Within DFT (PBEsol), Pd₃Ni₄ in R-3m, no. 166 (ferromagnetic configuration) is found to have a volume per atom of 12 A^3/atom.
Be₂ZnF₆ in C222, no. 21 (+1.6% biaxial strain parallel to (001)) was studied in DFT (r2SCAN), where its volume per atom equals 15 A^3/atom.
Within SevenNet-0 (machine-learned potential), Al6N5P in P3m1 is found to have a volume per atom of 12 A^3/atom.
Fe₉Co₅Ni₂ in P4/mmm, no. 123 (-2.4% axial strain in the [100] direction) was studied in MEAM (force field), where its volume per atom equals 12 A^3/atom.
zinc-blende indium monophosphide in F-43m, no. 216 (+2% biaxial strain parallel to (001)) was studied in GFN1-xTB (tight binding), where its volume per atom equals 27 A^3/atom. As measured, unstrained InP (F-43m) has a volume of 25.41 Å³/atom (diffraction).
Within rev-vdW-DF2, 1T-hafnium(IV) selenide in P-3m1, no. 164 (-0.5% axial strain in the [11-20] direction) is found to have a volume per atom of 25 A^3/atom.
Within MACE-MPA-0 (machine-learned potential), CaCeCuO₄ in Aem2, no. 39 (+0.5% biaxial strain parallel to (001)) is found to have a volume per atom of 13 A^3/atom.
Within PBE+D3(BJ), Zn₂STe in P3m1, no. 156 is found to have a volume per atom of 24 A^3/atom.
NaCl-type lithium hydride was studied in DFT (r2SCAN), where its volume per atom equals 8 A^3/atom. Experimentally, it has a volume of 8.45 Å³/atom (diffraction).
TaNbMo₂Ni₁₂ in Pmm2, no. 25 (-0.75% biaxial strain parallel to (001)) was studied in DFT (LDA), where its volume per atom equals 11 A^3/atom.
Pb2FeNbO6 in P4/mmm (-1% uniaxial strain along [001]) was studied in SevenNet-0 (machine-learned potential) (remark: not the ground state), where its volume per atom equals 13 A^3/atom.
LiCdH₂ in P4/mmm, no. 123 (at p = 5 GPa) was studied in DFT (r2SCAN), where its volume per atom equals 11 A^3/atom.
Within DFT (PBEsol), ZrSiO4 in Cmmm (at 6 GPa) is found to have a volume per atom of 10 A^3/atom. In experiments on ZrSiO4 (I41/amd) at ambient pressure, the volume is 10.93 Å³/atom (diffraction).
Within AM05, rock-salt lead monosulfide is found to have a volume per atom of 26 A^3/atom. When it is measured, the volume is 25.91 Å³/atom (150 K, diffraction).
InTe in P63/mmc was studied in PBE+D3, where its volume per atom equals 37 A^3/atom. Experiment gives InTe (Fm-3m) a volume of 29.22 Å³/atom (diffraction).
YHfZr₂ in P3m1, no. 156 was studied in DFT (PBE), where its volume per atom equals 25 A^3/atom.
Within PBE+U, EuGa₂P₂ in P2/m, no. 10 is found to have a volume per atom of 22 A^3/atom.
V3Se4 in C2/m (+2% biaxial strain in the (001) plane) was studied in PET-OMat-S (machine-learned potential), where its volume per atom equals 19 A^3/atom. In the lab, unstrained V3Se4 (C2/m) shows a volume of 18.24 Å³/atom (diffraction).
CoNiSi₂ in Pmn2₁, no. 31 was studied in DFT (PBEsol), where its volume per atom equals 12 A^3/atom.
Within DFT (PBEsol), Ti₄CoAlN₂ in P-6m2, no. 187 (at p = 4.5 GPa) is found to have a volume per atom of 12 A^3/atom.
Mo₃ReS₈ in Pm, no. 6 was studied in PBE+D3(BJ), where its volume per atom equals 17 A^3/atom.
Within PET-OMat-S (machine-learned potential), AgCu₃Ni₂Sn₂ in R3m, no. 160 (at p = 5 GPa) is found to have a volume per atom of 14 A^3/atom.
CsAgF2 in R-3m was studied in SevenNet-0 (machine-learned potential), where its volume per atom equals 21 A^3/atom.
B2 MgAg in Pm-3m (-0.75% biaxial strain in the (111) plane) was studied in vdW-DF-C09, where its volume per atom equals 18 A^3/atom. When unstrained MgAg (Pm-3m) is measured, the volume is 18.16 Å³/atom (diffraction).
TaSi₂C₃ in P3m1, no. 156 was studied in PET-OMat-S (machine-learned potential), where its volume per atom equals 12 A^3/atom.
Within MACE-MPA-0 (machine-learned potential), Pd6SiGe2 in P3 (+0.8% biaxial strain in the (0001) plane) is found to have a volume per atom of 15 A^3/atom.
Within DFT (PBE), InGa₂AlO₆ in R3, no. 146 is found to have a volume per atom of 10 A^3/atom.
NbAl₂ in P6/mmm, no. 191 was studied in DFT (PBEsol), where its volume per atom equals 16 A^3/atom.
Within rev-vdW-DF2, B₆N₅Sb in R32, no. 155 is found to have a volume per atom of 11 A^3/atom.
Within PW91, germanium(IV) oxide in P3₁21, no. 152 (at p = 6 GPa) is found to have a volume per atom of 13 A^3/atom. In experiments on GeO2 (P42/mnm) at ambient pressure, the volume is 9.20 Å³/atom (diffraction).
TaNb5C6 in R32 (at 3 GPa) was studied in DFT (r2SCAN), where its volume per atom equals 11 A^3/atom.
Within DFT (r2SCAN), octalithium plumbate in R-3, no. 148 (at p = 2.5 GPa) is found to have a volume per atom of 9 A^3/atom. Experimentally, Li8PbO6 (R-3) at ambient pressure has a volume of 9.24 Å³/atom (diffraction).